platinum disulfide (PtS2) (R-3m) (temp. 300 K) was studied in r²SCAN+rVV10, where its lattice thermal conductivity equals 86 W/mK, its lattice thermal conductivity without isotope scattering equals 88 W/mK, its phonon thermal conductivity for a grain size of 100 nm equals 28 W/mK, its phonon thermal diffusivity D_ph equals 46 mm²/s, its volumetric specific heat at constant volume equals 1.88 MJ/(m³ K) and its heat-capacity-weighted anharmonic linewidth-to-frequency ratio in percent equals 0.24. When PtS2 (P-3m1) is measured, the thermal conductivity is 85.6 W/(m K) (film, 4 nm, in the basal plane, 295 K, optothermal Raman). Within r²SCAN+rVV10, PtGeO4 (C2/m) (temp. 300 K) is found to have a lattice thermal conductivity of 60 W/mK, a lattice thermal conductivity without isotope scattering of 61 W/mK, a phonon thermal conductivity for a grain size of 100 nm of 25 W/mK, a phonon thermal diffusivity D_ph of 23 mm²/s, a volumetric specific heat at constant volume of 2.57 MJ/(m³ K) and a heat-capacity-weighted anharmonic linewidth-to-frequency ratio in percent of 0.76. Ba3Te2O9 (P63/mmc) (at 300 K) was studied in DFT (r2SCAN), where its lattice thermal conductivity (κ_l) along [100] equals 2.0 W/mK, its κ_ph ∥ b equals 2.0 W/mK and its κ_lat (c axis) equals 2.3 W/mK. Within DFT (r2SCAN), BaTb2ZnO5 (barium terbium zinc oxide) (Pnma) (temp. 600 K) is found to have a lattice thermal conductivity of 2.1 W/mK, a lattice thermal conductivity without isotope scattering of 2.1 W/mK, a phonon thermal conductivity for a grain size of 100 nm of 1.8 W/mK, a phonon thermal diffusivity D_ph of 0.73 mm²/s, a volumetric specific heat at constant volume of 2.83 MJ/(m³ K) and a heat-capacity-weighted anharmonic linewidth-to-frequency ratio in percent of 6.9.